Computed values

CCr4N7Ti4 (Amm2); MACE-MPA-0 (machine-learned potential); GH 87.81 GPa; Young's modulus (Voigt–Reuss–Hill average) 226.0 GPa; ν (Hill average) 0.287; longitudinal sound velocity vl (polycrystalline) 7.024 km/s; transverse sound velocity vt of the polycrystalline aggregate 3.841 km/s; θD from elastic constants 615.7 K
C2GeSi (I-42d); PET-MAD-S 1.6 (machine-learned potential); GH 165.0 GPa; Young's modulus (Voigt–Reuss–Hill average) 385.2 GPa; elastic stiffness constant C11 341.3 GPa; elastic stiffness constant C12 119.7 GPa; elastic stiffness constant C13 117.7 GPa; elastic stiffness constant C33 343.5 GPa
TaNbO4 (Cmmm); SevenNet-0 (machine-learned potential); GH 69.18 GPa; Young's modulus (Voigt–Reuss–Hill average) 187.4 GPa
HfN3NbZr (I4mm); SevenNet-l3i5 (machine-learned potential); GH 106.1 GPa; Young's modulus (Voigt–Reuss–Hill average) 281.4 GPa; elastic stiffness constant C11 422.3 GPa; elastic stiffness constant C12 255.2 GPa; elastic stiffness constant C13 172.0 GPa; elastic stiffness constant C33 400.7 GPa
GaLi3SrTe4 (P-43m); PET-OMAD-S (machine-learned potential); GH 6.11 GPa; Young's modulus (Voigt–Reuss–Hill average) 17.21 GPa; elastic stiffness constant C11 46.32 GPa; elastic stiffness constant C12 23.16 GPa; elastic stiffness constant C44 3.87 GPa
Nb3W (R-3m); PET-OMAD-S (machine-learned potential); GH 36.98 GPa; Young's modulus (Voigt–Reuss–Hill average) 103.7 GPa; elastic stiffness constant C11 223.9 GPa; elastic stiffness constant C12 153.9 GPa; elastic stiffness constant C13 154.9 GPa; elastic stiffness constant C33 223.2 GPa
tin selenide (SnSe) (Fm-3m), keeping the CdSe lattice; DFT (PBE); GH 30.53 GPa; Young's modulus (Voigt–Reuss–Hill average) 82.34 GPa; elastic stiffness constant C11 228.9 GPa; elastic stiffness constant C12 21.37 GPa; elastic stiffness constant C44 8.99 GPa; ν (Hill average) 0.348; vs measured: unstrained SnSe (α, Pnma): shear modulus = 16 GPa, Young's modulus = 39 GPa, Poisson's ratio = 0.22
strontium hafnate (SrHfO3) (Pm-3m), keeping the SrTiO3 lattice; DFT (PBEsol); GH 151.5 GPa; Young's modulus (Voigt–Reuss–Hill average) 394.1 GPa; elastic stiffness constant C11 693.6 GPa; elastic stiffness constant C12 148.1 GPa; elastic stiffness constant C44 99.95 GPa; vs measured: unstrained SrHfO3 (orthorhombic perovskite, Pnma): shear modulus = 87.9 GPa (ceramic, 298 K, 91% dense, ultrasonic pulse-echo); unstrained SrHfO3 (perovskite, Pnma): Young's modulus = 220 GPa (polycrystal, 91% dense)
GeSiTiZr (Pmmm); PET-OMat-S (machine-learned potential); GH 28.93 GPa; Young's modulus (Voigt–Reuss–Hill average) 79.96 GPa; ν (Hill average) 0.382; longitudinal sound velocity vl (polycrystalline) 5.113 km/s; transverse sound velocity vt of the polycrystalline aggregate 2.236 km/s; θD from elastic constants 291.2 K
ZrMoSi4 (Cmme); PET-OMAD-S (machine-learned potential); GH 80.76 GPa; Young's modulus (Voigt–Reuss–Hill average) 206.0 GPa; ν (Hill average) 0.275; longitudinal sound velocity vl (polycrystalline) 6.806 km/s; transverse sound velocity vt of the polycrystalline aggregate 3.789 km/s; θD from elastic constants 512.4 K
scandium aluminate (ScAlO3) (R3m); SevenNet-0 (machine-learned potential); GH 88.55 GPa; Young's modulus (Voigt–Reuss–Hill average) 229.8 GPa; elastic stiffness constant C11 290.4 GPa; elastic stiffness constant C12 145.9 GPa; elastic stiffness constant C13 132.7 GPa; elastic stiffness constant C33 296.5 GPa; vs measured: ScAlO3 (perovskite, Pnma): shear modulus = 140 GPa (isotropic aggregate)
AlAs2Ga (Pmc21); GFN1-xTB (tight binding); GH 29.47 GPa; Young's modulus (Voigt–Reuss–Hill average) 76.21 GPa
cubic perovskite barium metaplumbate; DFT (PBE); GH 63.45 GPa; Young's modulus (Voigt–Reuss–Hill average) 154.9 GPa; elastic stiffness constant C11 196.2 GPa; elastic stiffness constant C12 40.43 GPa; elastic stiffness constant C44 55.30 GPa; ν (Hill average) 0.221
Fe2Ni4PdPt (Pmmm); PET-OMat-S (machine-learned potential); GH 87.14 GPa; Young's modulus (Voigt–Reuss–Hill average) 222.6 GPa
zirconium oxysulfide (ZrOS) (P3m1); rev-vdW-DF2; GH 32.72 GPa; Young's modulus (Voigt–Reuss–Hill average) 83.64 GPa; elastic stiffness constant C11 244.8 GPa; elastic stiffness constant C12 76.15 GPa; elastic stiffness constant C13 34.53 GPa
Ba2BiO6Sc (P4/mmm); SevenNet-l3i5 (machine-learned potential); GH 70.57 GPa; Young's modulus (Voigt–Reuss–Hill average) 174.7 GPa; elastic stiffness constant C11 226.1 GPa; elastic stiffness constant C12 56.21 GPa; elastic stiffness constant C13 57.43 GPa; elastic stiffness constant C33 204.8 GPa
IrMn2Ni (C2/m); SevenNet-0 (machine-learned potential); GH 71.53 GPa; Young's modulus (Voigt–Reuss–Hill average) 200.6 GPa; highest Γ-point phonon frequency of the simulation cell 302.1 cm-1; ν (Hill average) 0.403; longitudinal sound velocity vl (polycrystalline) 5.818 km/s; transverse sound velocity vt of the polycrystalline aggregate 2.350 km/s
CsCl-type rubidium iodide (Pm-3m); MS2 (remark: doubtful: the smearing may have much effect on the result); GH 6.10 GPa; Young's modulus (Voigt–Reuss–Hill average) 15.84 GPa; elastic stiffness constant C11 23.24 GPa; elastic stiffness constant C12 7.99 GPa; ν (Hill average) 0.298; longitudinal sound velocity vl (polycrystalline) 2.288 km/s; vs measured: RbI (Fm-3m): shear modulus = 5 GPa, Poisson's ratio = 0.303 (isotropic average of measured elastic constants), longitudinal speed of sound = 2.245 km/s (298 K); RbI (NaCl structure, Fm-3m): Young's modulus = 13.04 GPa (polycrystal, 298 K, Voigt-Reuss-Hill average of single-crystal constants, from single-crystal elastic constants)
Hg2SSe (P3m1); PBE+D3(BJ) (remark: doubtful); GH 11.45 GPa; Young's modulus (Voigt–Reuss–Hill average) 31.95 GPa; elastic stiffness constant C11 66.17 GPa; elastic stiffness constant C12 47.20 GPa; elastic stiffness constant C13 37.51 GPa; elastic stiffness constant C33 80.14 GPa
hexagonal diamond silicon (P63/mmc); GFN1-xTB (tight binding); GH 44.43 GPa; Young's modulus (Voigt–Reuss–Hill average) 113.1 GPa; elastic stiffness constant C11 149.8 GPa; elastic stiffness constant C12 54.14 GPa; elastic stiffness constant C13 41.82 GPa; elastic stiffness constant C33 170.7 GPa; vs measured: Si (Fd-3m): shear modulus = 66.2 GPa, Young's modulus = 160 GPa (298 K)
HgZnS2 (P3m1); Stillinger-Weber (force field); GH 28.08 GPa; Young's modulus (Voigt–Reuss–Hill average) 76.04 GPa; elastic stiffness constant C11 130.3 GPa; elastic stiffness constant C12 67.35 GPa; elastic stiffness constant C13 63.89 GPa; elastic stiffness constant C33 130.0 GPa
Ge2Al2Se5 (P-3m1); DFT-LDA; GH 21.39 GPa; Young's modulus (Voigt–Reuss–Hill average) 55.28 GPa; elastic stiffness constant C11 107.3 GPa; elastic stiffness constant C12 43.43 GPa; elastic stiffness constant C13 20.91 GPa; elastic stiffness constant C33 51.10 GPa
MnCu2 (Pnma); SevenNet-0 (machine-learned potential) (remark: doubtful: it relaxed to a cell whose proportions differ from the given one's by over 8%); GH 19.01 GPa; Young's modulus (Voigt–Reuss–Hill average) 52.93 GPa
Ga2Si2O7 (C2/c); MACE-MPA-0 (machine-learned potential); GH 65.65 GPa; Young's modulus (Voigt–Reuss–Hill average) 165.2 GPa; highest Γ-point phonon frequency of the simulation cell 1070 cm-1; ν (Hill average) 0.258; longitudinal sound velocity vl (polycrystalline) 7.037 km/s; transverse sound velocity vt of the polycrystalline aggregate 4.019 km/s